We ran PBE on α-Sn (Fd-3m) (+0.8% uniaxial strain along [001]) (remark: without LO-TO splitting) and found that its top optical phonon is 173 cm⁻¹. Measurements on Sn (alpha (diamond cubic), Fd-3m) find a highest zone-centre phonon of 196.7 cm⁻¹ (film, 300 K, Raman mapping). We ran PET-OMAD-S (machine-learned potential) on Al$_{3}$C$_{3}$Sc (P6$_{3}$/mmc) (remark: without LO-TO splitting) and found that its top optical phonon is 779 cm⁻¹.